Relaxed structures from a DFT study of GaAs (F-43m) with Zr on 6.25% of the Ga sites (1.4×10²¹ cm⁻³); periodic array of neutral dopants, at the undoped r2SCAN lattice

They can include metastable forms, forms that only their symmetry keeps from distorting, and reference structures, such as a clean host or a free molecule. Many lattices were held, and may come from another functional.

A doped cell (Ga15ZrAs16, net moment 0.9 μB), relaxed in r2SCAN on the undoped crystal's lattice:
{"group": "I-43m", "cell": {"a": 11.336}, "sites": [["As", "8c", 0.1321, 0.1321, 0.1321], ["As", "24g", 0.1235, 0.1235, 0.6254], ["Ga", "6b", 0, 0, 0.5], ["Ga", "24g", 0.0004, 0.2529, 0.2529], ["Zr", "2a", 0, 0, 0]]}
